DFT results

Mo4AlS8 in F-43m, at 1.5 GPa by r²SCAN => lattice constant a 9.730 Å, density 4.811 g/cm³, mean distance to the nearest neighbour 2.306 Å, shortest distance from S to its first shell of neighbours 2.256 Å, longest distance from S to its first shell of neighbours 2.337 Å, change in volume -1.444 % [measured: Mo4AlS8 (F-43m) at ambient pressure: a = 9.719 Å (diffraction)]
SnGeTi2O8 in Pmmm, +1.6% uniaxial strain along [001] by PBE => computed smallest direct gap 1.278 eV
CuIn in Pm-3m by PET-MAD-S 1.6 (machine-learned potential) => volume 16.9 Å³/atom
cubic BiScO3 (bismuth scandate) in Pm-3m by PBEsol => volume 13.1 Å³/atom [measured: BiScO3 (C2): volume 13.73 Å³/atom (diffraction)]